formula, space group, system, theory, remark, result, measured
In5Cu2Sr(001) surface, C2/m, film 12.1 angstroms in thickness, r2SCAN, -, work function 4.28 eV, -
LaIrGe2Si, I4mm, "neutral Ir-on-La antisite, 25-atom cell, from the pure elements", PBEsol, -, formation energy 5.18 eV, -
Sr2ZnO3, Pnma, "S substituting for O (site 1 of 3), 1 in 24", SevenNet-l3i5 (machine-learned potential), -, substitution energy 1.82 eV, -
beta-K2SO4-type Ba2SiO4, -, -, vdW-DF-cx, doubtful: it includes the strain energy of another functional's geometry, formation energy -3.21 eV/atom, formation enthalpy -2284.9 kJ/mol (298 K)
Ba3ScTa2O9, P-3m1, "F substituting for O (next to 2 Ta), 1 in 18", r2SCAN, -, lattice constant a 5.830 Å; lattice constant c 7.142 Å; mean distance from the doped site to its 2 nearest neighbours 2.237 Å; change in volume per atom 0.992 %, -
AlNi4U, F-43m, "Tl_Al, substituted fraction x = 1/4", PBEsol, -, substitution energy 1.35 eV, -
Ca4AsBiO, I4mm, "F_O, substituted fraction x = 1/5", SevenNet-0 (machine-learned potential), -, substitution energy -0.06 eV, -
Mg3Ca5C16, Fmmm, -, HSE06, -, volume 15.7 Å³/atom, -
VRbO3, Pbcm, -, PBEsol, -, calculated band gap 3.01 eV, "band gap 3.1 eV (powder, 295 K, diffuse reflectance)"
Sn3In8, C2/m, -, WC, doubtful: it includes the strain energy of another functional's geometry, formation energy 0.00 eV/atom, -
Fe4Al3Si, P4/mmm, -, HSE06, -, calculated band gap 0.00 eV, -
tetragonal AlPt3, P4/mbm, "vanadium substitutional on Pt (site 1 of 3), substituted fraction x = 1/24", r²SCAN+rVV10, doubtful: the cell's symmetry or starting geometry may have kept it from a lower structure, density of states within about 0.4 eV of the Fermi level 0.513 states/eV per atom; spin polarisation near the Fermi level 11.26 %; net spin moment of the cell 1.005 μB; largest spin moment on one atom 1.254 μB, -
BaAgSbSe3, P21/m, "(010) surface, 10.6 Å film", HISS+SOC, -, electron affinity 3.38 eV, -
Ni3Pd2, R-3m, -, PBEsol, -, bulk modulus 213 GPa, -
Ba2Se3, Cmc2_1, "V_Se⁰ (site 3 of 3), Se-rich limit, 30-atom supercell", r2SCAN, -, formation energy 0.48 eV, -
GaIn4P5, I-4, -, HSE06, -, calculated widest gap near the Fermi level 1.578 eV; calculated gap between filled and empty levels 1.578 eV, "Ga0.2In0.8P (alloy, F-43m): band gap 1.54 eV (single crystal, 300 K, direct, absorption)"
Be3Sr3NaB3O9F4, R3m, "V_B⁰, 46-atom simulation cell", r²SCAN+D4, -, largest spin moment on one atom 0.849 μB, -
chalcopyrite GaCuTe2, -, "Ge_Ga, substituted fraction x = 1/8", SOGGA11, -, substitution energy 1.31 eV, -
Al5P2As3(100) surface, C2, film 17.7 angstroms in thickness, r2SCAN, -, surface energy 1.68 J/m2, -
zinc-blende AlSb, -, "Au_Al, substituted fraction x = 1/27", PBEsol, -, substitution energy 1.21 eV, -
CuNiTe(001) surface, P4/nmm, film 17.3 angstroms in thickness, HSE03, -, work function 4.44 eV, -
AlIrLa, P-62m, -, TM, doubtful: it includes the strain energy of another functional's geometry, formation energy -0.70 eV/atom, -
monoclinic WO3, P21/c, "Y substituting for W (site 2 of 2), 1 in 8", DSH, doubtful, calculated widest gap near the Fermi level 2.919 eV, WO3 (P21/c): band gap 2.8 eV (n-type)
stannite ZnCu2GeSe4, -, "Co_Cu, substituted fraction x = 1/8", HSEsol, "doubtful: the moment doesn't fit the electron count, so bands are partly filled on this k-mesh", calculated widest gap near the Fermi level 0.615 eV; calculated gap between filled and empty levels 0.000 eV; net spin moment of the cell 2.75 μB; largest spin moment on one atom 2.479 μB, undoped ZnCu2GeSe4 (phase not stated): band gap 1.63 eV (direct)